First-principles data

## Ag4AuSn (space group C2), -3.6% uniaxial strain along [001], other dimensions held
r²SCAN results
density of electronic states g(E) within roughly 0.2 eV on either side of the Fermi level: 0.263 states/eV per atom
axial stress under uniaxial loading (tensile positive): -6.071 GPa

## copper zinc gallium telluride CuZn₂GaTe₄ (space group I4̄2m), -1.6% biaxial strain in the (100) plane
HSE results
theoretical energy band gap: 1.72 eV

## Fe-Co compound Fe₇Co (space group R3̄m)
GGA-PBEsol results
cell volume per atom: 10.9 Å³/atom

## Ga3N2As (space group P3m1), -2% biaxial strain in the (10-10) plane
GGA-PBEsol results
lowest ω_opt(Γ) (< 0 if imaginary): 32.04 cm-1

## RaAlO₆I (space group P312)
LDA results
theoretical energy band gap: 2.60 eV

## BaBi2S3O3 (space group Cm)
HSE results
theoretical energy band gap: 1.18 eV

## YCoC (space group P42/mmc)
GGA-PBEsol results
density of electronic states g(E) within roughly 0.4 eV on either side of the Fermi level: 0.679 states/eV per atom
spin polarization ratio near the Fermi energy: -22.18 %
maximum atom-resolved spin moment: 0.330 μ_B

## CaNiAuSi2 (space group I-4m2)
PET-OMat-S (machine-learned potential) results
cell volume per atom: 17.2 Å³/atom

## monoclinic InSe, +2.25% shear strain between [010] and [100]
HSE06+D3(BJ) results
theoretical minimum direct band gap: 1.716 eV
elastic strain energy: 0.999 meV atom⁻¹
tangential stress: 0.612 GPa
measured: unstrained InSe (hexagonal layered): smallest direct gap 1.4 eV

## Ag₂SiS₂Te (space group Imm2)
GGA-PBEsol results
lowest ω_opt(Γ) (< 0 if imaginary): 35.61 cm-1
orientation-averaged phonon thermal conductivity at 300 K: 0.978 W m-1 K-1
κl,avg (300 K, no isotope scattering): 0.986 W m-1 K-1

## tin lead silicide Sn₂PbSi (space group P6̄m2), -3% uniaxial strain along [0001]
r²SCAN results
cell length a: 4.513 Å
cell length c: 14.49 Å
density: 6.143 g cm⁻³
avg. NN distance rNN: 2.671 Å
smallest first-neighbour distance of silicon: 2.375 Å
longest center-to-vertex distance in the Si coordination polyhedron: 2.702 Å

## Rb4ZnSb2 (space group R-3m)
PET-MAD-S 1.6 (machine-learned potential) results
Hill-averaged shear modulus GH: 6.67 GPa
Young's modulus (Voigt–Reuss–Hill average): 16.70 GPa
elastic constant C11: 24.06 GPa
elastic constant C12: 8.85 GPa
elastic constant C13: 2.01 GPa
elastic constant C33: 27.47 GPa

## lithium thallium gallium telluride Li₂TlGaTe₄ (space group I4̄)
GGA-PBEsol results
lowest ω_opt(Γ) (< 0 if imaginary): 34.72 cm-1

## Ta-Nb-Mo compound Ta₃Nb₂Mo (space group Cmmm)
TM results
density of electronic states g(E) within roughly 0.4 eV on either side of the Fermi level: 1.178 states/eV per atom

## In₂Al₂P₃As (space group R3m), +3% biaxial strain in the (0001) plane
HSE results
cell volume per atom: 24.7 Å³/atom

## MgCO₃ (space group P321), -2% uniaxial strain along [0001]
GGA-PBEsol results
elastic strain energy: 1.927 meV atom⁻¹
axial stress under uniaxial loading (tensile positive): -2.916 GPa

## LiC₂S₂ (space group C2/m)
DD-PBE0 results
theoretical minimum direct band gap: 2.568 eV

## Rb₂K₂SeS (space group Pmn2₁), -0.5% biaxial strain in the (010) plane
r²SCAN results
lowest ω_opt(Γ) (< 0 if imaginary): 48.46 cm-1
average ε∞: 3.330
long-wavelength index of refraction (isotropic average): 1.825

## Cr7Ge (space group Pm-3)
r²SCAN results
cell length a: 4.534 Å
density: 7.777 g cm⁻³
avg. NN distance rNN: 2.310 Å
smallest first-neighbour distance of chromium: 2.235 Å
longest center-to-vertex distance in the Cr coordination polyhedron: 2.777 Å

## hexagonal FeGe (space group P6/mmm), -1.5% biaxial strain in the (10-10) plane
HISS results
remark: doubtful
cell volume per atom: 15.3 Å³/atom
measured: unstrained FeGe (P213): volume 12.89 Å³/atom (diffraction)

## In3Al2P2Sb3 (space group R3m), on the lattice of Ga3Al2P2Sb3
HSE results
density of electronic states g(E) within roughly 0.2 eV on either side of the Fermi level: 0.059 states/eV per atom

## HfSi₅C₄Ge₂ (space group P3m1)
MS1 results
density of electronic states g(E) within roughly 0.4 eV on either side of the Fermi level: 0.204 states/eV per atom

## In₄P₃Sb (space group Pmm2), on the lattice of In4As3Sb
GFN1-xTB (tight binding) results
remark: without LO-TO splitting
maximum zone-center phonon frequency (no LO-TO splitting): 307 cm-1

## Ta3VC2 (space group Pm)
r²SCAN results
avg. NN distance at the V site (3 neighbors): 2.075 Å

## Ir6Cd3Al2Ga (space group Cmmm)
r2SCAN+SOC results
formation energy: -0.33 eV/atom

## calcium aluminum nitride Ca₃AlN (space group Pm3̄m)
LDA results
lowest ω_opt(Γ) (< 0 if imaginary): 149.2 cm-1

## SrCu2In2 (space group I4/mmm)
HSEsol results
theoretical energy band gap: 0.00 eV

## CuGa₃P₂Te₂ (space group P4̄m2)
MACE-MPA-0 (machine-learned potential) results
formation energy: -0.35 eV/atom

## barium cadmium silver germanide Ba₂Cd₃AgGe₄ (space group C222)
PET-MAD-S 1.6 (machine-learned potential) results
remark: without LO-TO splitting
maximum zone-center phonon frequency (no LO-TO splitting): 206 cm-1

## AlB₃N₄ (space group Cm), +1.6% uniaxial strain along [100]
LDA results
theoretical energy band gap: 2.45 eV

## calcium iridium arsenide CaIr₂As₂ (space group I4/mmm)
PET-MAD-S 1.6 (machine-learned potential) results
remark: without LO-TO splitting
maximum zone-center phonon frequency (no LO-TO splitting): 259 cm-1

## cobalt germanide Co₃Ge (space group Pm3̄m)
r²SCAN results
remark: doubtful: the cells may be in different spin or electronic states, so their differences needn't come from the stated change
total magnetic moment per atom: 1.21 μ_B/atom